Calculated properties

Compound	Space group	Theory	Remark	Result	measured
CsSmGeSe<sub>4</sub>	P2<sub>1</sub>2<sub>1</sub>2<sub>1</sub>	DFT (r2SCAN)	-	formation enthalpy -1.4 eV atom⁻¹	-
Ti<sub>2</sub>Ga	P6<sub>3</sub>/mmc	r2SCAN+D3	-	spin magnetic moment of Ti 0.99 μB	-
CdI2-type FeI<sub>2</sub>	-	r2SCAN+D3	D3 may have made this false	spin magnetic moment of Fe 3.52 μB	ordered moment 3.7 μB (CdI2 type, for Fe)
orthorhombic CuFe<sub>2</sub>S<sub>3</sub>	-	r2SCAN+D3	D3 may have made this false	formation enthalpy -0.6 eV atom⁻¹	-
Pd<sub>2</sub>Al	Pnma	optB86b-vdW	-	V/N 14 Å^3/atom	-
orthorhombic CrB	-	LAK	-	spin magnetic moment of Cr 1.17 μB	-
Ni<sub>3</sub>TeO<sub>6</sub>	R3	rev-vdW-DF2	-	magnetization M 0.2 μ_B/atom	-
orthorhombic BaBr<sub>2</sub>	-	AM05	-	V/N 34 Å^3/atom	volume 33.90 Å³/atom (diffraction)
Er3Al5O12	Ia-3d	r2SCAN+D3	-	V/N 11 Å^3/atom	volume 10.78 Å³/atom (293 K, diffraction)
zincblende CdS	F-43m	OFR2	-	formation enthalpy -0.7 eV atom⁻¹	formation enthalpy -148 kJ/mol (give or take 0.022, at 298 K, by oxide melt solution calorimetry)
Mo<sub>2</sub>S<sub>3</sub>	P2<sub>1</sub>/m	DFT (r2SCAN)	-	cohesion energy 4.84 eV atom⁻¹	-
chalcopyrite ZnGeAs<sub>2</sub>	-	BLYP	-	lattice parameter a 5.869 angstrom; lattice parameter c 11.599 angstrom	a = 5.672, c = 11.153 Å (chalcopyrite, 298 K)